Formula, Space group, Case, measured, Theory, Remark, Result
phosphorus trifluoride, "Ama2, No. 40", biaxially strained by +1.5% in the (100) plane, -, HSE06+D3, -, "calculated smallest direct gap 7.526 eV; hole mass (harmonic mean over directions) 5.142 m_e; energy relative to the unstrained cell -0.389 meV/atom; mean in-plane stress, positive in tension 0.195 GPa"
RbPb2F5, "I4/mmm, No. 139", -, -, LDA, -, calculated smallest direct gap 3.635 eV
Pb3CdSSe3, Imm2, -, -, HSE, -, calculated smallest direct gap 1.582 eV; hole mass (harmonic mean over directions) 0.224 m_e
Zn2In2S5, R3m, -2.25% biaxial strain in the (11-20) plane, "unstrained Zn2In2S5 (IIIa, R3m): band gap 2.65 eV (77 K, direct, E perpendicular to c, reflection)", HSE06+D3, -, "calculated smallest direct gap 1.224 eV; energy relative to the unstrained cell 6.687 meV/atom; mean in-plane stress, positive in tension -2.270 GPa"
NaLaZr2O6, "C2/c, No. 15", -, -, GGA-PBEsol, -, calculated smallest direct gap 3.826 eV
LuNi2TaO6, "R3, No. 146", -, -, r²SCAN, -, calculated smallest direct gap 2.552 eV
TiPt2SSe5, "Cm, No. 8", using the HfPt2SSe5 cell parameters, -, OFR2, -, calculated smallest direct gap 0.694 eV
Li3AsO4, P-43n, +1.5% biaxial strain in the (001) plane, -, HSE, -, "calculated smallest direct gap 5.945 eV; median energy of the optical transitions 12.47 eV; energy relative to the unstrained cell 1.663 meV/atom; mean in-plane stress, positive in tension 2.045 GPa"
beryllium diphosphide, "P2_1/c, No. 14", biaxially strained by -0.5% in the (010) plane, -, LDA, -, calculated smallest direct gap 0.960 eV
N-niobium pentoxide, "C2/m, No. 12", biaxially strained by -1.5% in the (100) plane, "unstrained Nb2O5 (orthorhombic, Pbam): band gap 3.5 eV", r²SCAN, -, calculated smallest direct gap 2.670 eV
Pb2SnS2Te, "P3m1, No. 156", -, -, LC-ωPBE, -, calculated smallest direct gap 4.255 eV
bromoform (CHBr3), "P6_3, No. 173", -, -, HSE06+D3(BJ), -, calculated smallest direct gap 5.021 eV
TiRuBr6, "P-31m, No. 162", biaxially strained by -0.5% in the (0001) plane, -, rev-vdW-DF2, -, calculated smallest direct gap 0.637 eV
Cs2CaZn2S4, "C2/m, No. 12", -, -, GW (G₀W₀@r2SCAN), -, calculated smallest direct gap 4.228 eV
SbB4N5, "I-4, No. 82", -, -, GFN1-xTB (tight binding), -, calculated smallest direct gap 3.566 eV
YCuGeS3, "P2_1/m, No. 11", using the YCuSnS3 cell parameters, -, GGA-PBEsol, -, calculated smallest direct gap 1.068 eV
Rb8SeSTe2, "P2/m, No. 10", -, -, HSE, -, calculated smallest direct gap 2.568 eV
strontium indate, "Ama2, No. 40", -, "SrIn2O4 (tunnel structure, Pnma): band gap 3.6 eV", HSE, -, calculated smallest direct gap 2.809 eV
SiP, R3m, -, SiP (Cmc21): band gap 1.71 eV, LDA, doubtful: the gap is so narrow that the bands may be crossed or inverted, calculated smallest direct gap 1.865 eV
Au2InGaS4, "I-42m, No. 121", -, -, PBE0, -, calculated smallest direct gap 1.108 eV
Na6Si2O7, P2/c, +2% biaxial strain in the (001) plane, -, DD-r2SCANH, -, calculated smallest direct gap 7.537 eV
BaNbSbO6, "P312, No. 149", -, -, HSE, -, calculated smallest direct gap 4.083 eV; median energy of the optical transitions 10.04 eV
Zn2HfZrN4, "P2/m, No. 10", -, -, r²SCAN, -, calculated smallest direct gap 2.292 eV
Ga4Al2As3Sb3, "P3m1, No. 156", biaxially strained by +3% in the (0001) plane, -, HSE, -, calculated smallest direct gap 0.232 eV
BeHgPbSe4, "I-4, No. 82", -, -, revM11, -, calculated smallest direct gap 4.814 eV
SnZnSi2O6, "R3, No. 146", using the SnZnGe2O6 cell parameters, -, rev-vdW-DF2, -, calculated smallest direct gap 2.728 eV
Rb3CoH6, "Fm-3m, No. 225", -, -, HSE, -, calculated smallest direct gap 4.467 eV
calcium hexafluorotitanate, "Fm-3m, No. 225", -, -, r2SCAN+SOC, -, calculated smallest direct gap 5.338 eV
MgHgSeTe, "Pmm2, No. 25", -, -, r²SCAN, -, calculated smallest direct gap 0.810 eV
YLuAl2O6, "P4/mmm, No. 123", -, -, HSE, -, calculated smallest direct gap 4.784 eV
Ta3NbO10, "Cm, No. 8", "+1.6% (001) biaxial strain, out-of-plane dimension fixed", -, r2SCAN+rVV10, -, calculated smallest direct gap 2.262 eV
pentafluorophenylsilver, "Cmcm, No. 63", +2.25% shear deformation between [001] and [100], -, r2SCAN+D3(BJ), "doubtful: the k-points may have missed a band edge, or a crossing of bands", calculated smallest direct gap 3.687 eV